crystal & symmetry & case & functional & remark & result & observed \\
\hline
Al5As3Se3 & Pmm2 & - & PET-MAD-S 1.6 (machine-learned potential) & - & lowest optical-branch frequency at the BZ center (negative for an imaginary mode) 53.81 cm-1; average κL at room temperature 14.96 W m-1 K-1; Tr(κL)/3 at room temperature with zero isotopic mass variance 15.77 W m-1 K-1 & - \\
LaNi2Si2 & I4/mmm & - & DFT-PBEsol & - & volume per atom 15.9 Å^3/atom & - \\
In2Se (indium selenide) & #164 & - & rSCAN & - & N(E) within ~0.2 eV of EF 0.283 states/eV per atom; average electron speed at the Fermi level 8.303 10⁵ m/s & - \\
Ta2WO8 (tantalum tungsten oxide) & #8 & biaxial ε∥ = +1.5%, (001) plane & DFT (r2SCAN) & - & lowest optical-branch frequency at the BZ center (negative for an imaginary mode) -270.3 cm-1 & - \\
intermetallic Nb3TaMo4 & #123 & - & r2SCAN+rVV10 & - & N(E) within ~0.2 eV of EF 0.564 states/eV per atom & - \\
BaInAlTe4 & P4/nbm & - & MACE-MPA-0 (machine-learned potential) & - & formation enthalpy -0.87 eV atom⁻¹ & - \\
InZrF5 (indium zirconium fluoride) & #44 & - & DFT (LDA) & - & calculated band-gap energy 3.46 eV & - \\
GaAl4As3P2 & #160 & - & DFT-PBEsol & - & bulk modulus K 77 GPa & - \\
VWRh6 & P4/mmm & - & HSEsol & - & N(E) within ~0.2 eV of EF 0.454 states/eV per atom & - \\
intermetallic RuNi5Sn2 & #139 & - & DFT (r2SCAN) & - & magnetic moment 0.30 μB/atom & - \\
SnGeO4 & #113 & - & HISS & - & volume per atom 10.4 Å^3/atom & - \\
Nb2O2IBr3 & #1 & - & HISS & - & calculated min. direct gap 2.362 eV & - \\
Ta2Al3Si (tantalum aluminum silicide) & #69 & - & hybrid DFT (HSE06) & - & Debye temperature from elastic constants 318.3 K & - \\
SrGe2Bi & #123 & - & hybrid DFT (HSE06) & doubtful & average electron speed at the Fermi level 6.245 10⁵ m/s & - \\
Mg2CaBN3 & #194 & biaxial ε∥ = -1%, (0001) plane & MACE-MPA-0 (machine-learned potential) & without LO-TO splitting & highest phonon wavenumber at q = 0 (without LO–TO splitting) 1780 cm-1 & - \\
δ′-Ti2N & #141 & biaxial ε∥ = +1%, (001) plane & PET-OMat-S (machine-learned potential) & - & volume per atom 13.0 Å^3/atom & unstrained Ti2N (I41/amd): volume = 12.58 Å³/atom (diffraction) \\
CaMgGe (calcium magnesium germanide) & #194 & - & GAM & doubtful: it relaxed to a cell whose proportions differ from the given one's by over 8% & formation enthalpy -0.14 eV atom⁻¹ & - \\
intermetallic Hf2V2W3 & #166 & - & DFT (r2SCAN) & - & volume per atom 16.5 Å^3/atom & - \\
RbNa2TaSe4 (rubidium sodium tantalum selenide) & #121 & - & vdW-DF3-opt2 & doubtful: it includes the strain energy of another functional's geometry & formation enthalpy -1.06 eV atom⁻¹ & - \\
SrCaCdAsP & Cmc21 & - & SevenNet-0+D3(BJ) (machine-learned potential) & - & formation enthalpy -1.00 eV atom⁻¹ & - \\
zinc-blende CdS & #216 & [110]–[001] shear strain: +1.5% & DFT (r2SCAN) & - & calculated min. direct gap 1.501 eV & unstrained CdS (sphalerite, F-43m): band gap = 2.42 eV (298 K) \\
intermetallic CaAuGa6 & #123 & - & MS1 & - & N(E) within ~0.2 eV of EF 0.250 states/eV per atom & - \\
Hf2SiGeO8 & #21 & - & DFT-PBEsol & - & static dielectric constant ε0 14.0 & - \\
SrMg7O8 (strontium magnesium oxide) & #156 & - & DFT (r2SCAN) & without LO-TO splitting & highest phonon wavenumber at q = 0 (without LO–TO splitting) 599 cm-1 & - \\